DFT results

We ran GW (G₀W₀@PBE) on GeSi3O8 (C2/m) (+2% uniaxial strain along [001]) and found that its computed band gap is 6.86 eV.

We ran HSEsol on BaSnF4 (P21) (on the lattice of PbSnF4) and found that its computed band gap is 4.79 eV.

When GaP (cubic, F-43m) at ambient pressure is measured, the static permittivity is 11.1. When GaP (P63mc) (at 10 GPa) is calculated with PBE, the static dielectric constant is 11.4.

We ran PBEsol on ordered Ga0.5Al0.5N (P3m1) (+0.5% biaxial strain in the (10-10) plane) and found that its energy relative to the unstrained cell is 0.633 meV/atom and its mean in-plane stress, positive in tension is 1.948 GPa.

When Ta2WMo2 (I4mm) (-0.75% biaxial strain in the (001) plane) is calculated with PBEsol, the lattice constant a is 3.155 Å, the lattice constant c is 16.07 Å, the density is 15.31 g/cm³, the mean distance to the nearest neighbour is 2.722 Å, the shortest distance from W to its first shell of neighbours is 2.695 Å and the longest distance from W to its first shell of neighbours is 3.268 Å.

When InGa2AlO6 (Cm) (+1.5% biaxial strain in the (100) plane) is calculated with PBE0@PBE, the computed band gap is 4.40 eV.

We ran PBEsol on MnFe2Ni (C2/m) (+2% biaxial strain in the (001) plane) (remark: doubtful) and found that its lattice constant a is 8.326 Å, its lattice constant b is 2.478 Å, its lattice constant c is 4.201 Å, its density is 8.798 g/cm³, its mean distance to the nearest neighbour is 2.432 Å and its shortest distance from Ni to its first shell of neighbours is 2.439 Å.

We ran PET-OMat-S (machine-learned potential) on TiNbAl4 (F222) and found that its volume is 16.7 Å³/atom.

When FeCoAs2 (Pmn21) (+2.4% biaxial strain in the (001) plane) is calculated with PBEsol, the lattice constant a is 3.480 Å, the lattice constant b is 5.321 Å, the lattice constant c is 5.684 Å, the density is 8.349 g/cm³, the mean distance to the nearest neighbour is 2.300 Å and the shortest distance from Fe to its first shell of neighbours is 2.303 Å.

When HfTaNb4N6 (P3m1) is calculated with LDA, the density of states within about 0.4 eV of the Fermi level is 0.244 states/eV per atom.

When Fe4CoPt2Ni (Cm) is calculated with PBEsol, the density of states within about 0.2 eV of the Fermi level is 0.851 states/eV per atom, the spin polarisation near the Fermi level is -40.19 % and the largest spin moment on one atom is 2.777 μB.

When a 2D slab of PdTaNbS6 is calculated with PBEsol, the work function is 5.63 eV.

When ordered Cs0.75Rb0.25Cl (Cmmm) (Cmmm order with 33% unlike pairs) is calculated with HSE06@PBE, the computed band gap is 6.21 eV.

We ran r2SCAN+SOC on Ti6GaPb (P-6m2) (at 8 GPa) (remark: doubtful) and found that its density of states within about 0.2 eV of the Fermi level is 0.684 states/eV per atom.

We ran PET-OMat-S (machine-learned potential) on Hf2Ti3N5 (C2/m) (+0.75% uniaxial strain along [001]) and found that its volume is 10.6 Å³/atom.

We ran GW (G₀W₀@PBEsol) on Be4TeO7 (F-43m) (at 12 GPa) and found that its computed band gap is 4.68 eV.

When ordered Mg0.5Cd0.5S (R3m) (+2% biaxial strain in the (0001) plane) is calculated with RPBE, the hole mass (harmonic mean over directions) is 0.484 m_e, the energy relative to the unstrained cell is 5.675 meV/atom and the mean in-plane stress, positive in tension is 1.755 GPa.

We ran PBE on K2MnPI (Ima2) (+2% biaxial strain in the (100) plane) (remark: not the ground state) and found that its largest spin moment on one atom is 3.971 μB, its energy relative to the unstrained cell is 2.705 meV/atom and its mean in-plane stress, positive in tension is 0.602 GPa.

When Cu2SnS3 (Cm) (Cm order) is calculated with PBEsol, the density of states within about 0.4 eV of the Fermi level is 0.352 states/eV per atom and the energy relative to the Cc order is 58.55 meV/atom.

We ran PBE on ordered Hf0.5Ti0.5O2 (P-421m) and found that its volume is 11.6 Å³/atom.

In experiments on unstrained Sb2S3 (Pnma), the volume is 24.25 Å³/atom (173 K, diffraction). We ran r2SCAN+D4 on Sb2S3 (R-3m) (+0.75% biaxial strain in the (0001) plane) and found that its volume is 24.6 Å³/atom.

When LaIr3GeSi (P-6m2) is calculated with PET-OMat-S (machine-learned potential), the volume is 17.6 Å³/atom.

When SrMgOS (R3m) is calculated with PBE, the mean electron effective mass is 0.30 m_e.

When Ta2MoCo9 (R-3m) is calculated with PBEsol, the volume is 11.4 Å³/atom.